Calculated properties

crystal, symmetry, case, functional, computed band gap [eV], measured
Cd2MgS3, "I-4m2, tetragonal", in the unit cell of Cd2MgSe3, GLLB-SC, 2.9, -
tetragonal TlInTe2, -, +3% [100]/[001] shear strain, HSE06@PBE, 1.0, unstrained TlInTe2 (I4/mcm): band gap 0.86 eV (indirect)
Pt2NiIn, C2/m, -, DFT-LDA, 0.0, -
VPtSe4, "P2/m, monoclinic", -, hybrid DFT (HSE06), 0.0, -
ordered LiTa0.5Nb0.5O3, "R-3, rhombohedral", "(0001)-plane biaxial strain: -4.5%, cell clamped out of plane", optB88-vdW, 3.0, -
AgBiF4, R-3m, on the lattice of NaBiF4, HSE06@PBE, 4.2, -
α-Si3N4, -, -, PBE+D3, 4.7, "optical gap 5.6 eV (powder, diffuse reflectance edge)"
TiSiC2, "P6_3mc, hexagonal", -, PBE0, 2.7, -